First-principles data

Formula & Space group & Case & Method & Volume [Å³ per atom] & lab value \\
\hline
TiAlO3 & R3c, No. 161 & - & LDA & 9.2 & - \\
anatase TiO$_{2}$ & - & -1% axial strain in the [110] direction & Buckingham (force field) & 11.3 & unstrained TiO2 (I41/amd): volume 11.35 Å³/atom (298 K, diffraction) \\
In2GaAlP4 & R3m & - & SevenNet-l3i5 (machine-learned potential) & 23.5 & - \\
Ta$_{3}$SbO$_{10}$ & Pm, #6 & - & PET-OMAD-S+D3(BJ) (machine-learned potential) & 13.7 & - \\
AuCoMg & Amm2, #38 & under an applied pressure of 5 GPa & PET-OMat-S (machine-learned potential) & 15.0 & - \\
double perovskite LaNaCs$_{2}$Cl$_{6}$ & - & - & GGA-PBE & 34.4 & - \\
rhombohedral FeF$_{3}$ & R$\bar{3}$c, #167 & ε$_{biax}$ = +1.5% in the (0001) plane & PET-OMat-S (machine-learned potential) & 14.0 & unstrained FeF3 (R-3c): volume 12.98 Å³/atom (diffraction) \\
TiSi & Cmmm, #65 & under an applied pressure of 7.5 GPa & r²SCAN & 13.7 & - \\